DFT-LDA run on NiPS3 (C2/m), -0.5% biaxial strain in the (001) plane (remark: doubtful: the gap is so narrow that the bands may be crossed or inverted) finished: calculated minimum direct energy gap = 0.375 eV; vs expt.: NiPS3 (C2/m): optical gap 1.8 eV (roughly, the onset of absorption above weak d–d peaks, between 10 and 400 K, by spectroscopic ellipsometry, on a single crystal)
DFT (r2SCAN) run on Pb2HfTiO6 (Fm-3m) finished: calculated minimum direct energy gap = 2.965 eV
PBE0 run on Pb3ZrTi2O9 (P-3m1) finished: calculated minimum direct energy gap = 4.232 eV
hybrid DFT (HSE06) run on CuCd2GaS4 (I-42m), -2.4% biaxial strain in the (100) plane finished: calculated minimum direct energy gap = 1.821 eV
HSE06@PBE run on AuBiBr4 (Cmmm) finished: calculated minimum direct energy gap = 1.408 eV
PBE0 run on cubic K3Bi, +1% uniaxial strain along [110] finished: calculated minimum direct energy gap = 1.362 eV
hybrid DFT (HSE06) run on Cd3ZnS3Se (Pm), +2.25% uniaxial strain along [010] finished: calculated minimum direct energy gap = 2.209 eV
DFT-LDA run on WSSe (P-3m1) finished: calculated minimum direct energy gap = 1.773 eV; vs expt.: WSSe (alloy, P63/mmc): optical gap 1.77 eV (1 layer, micro-photoluminescence peak)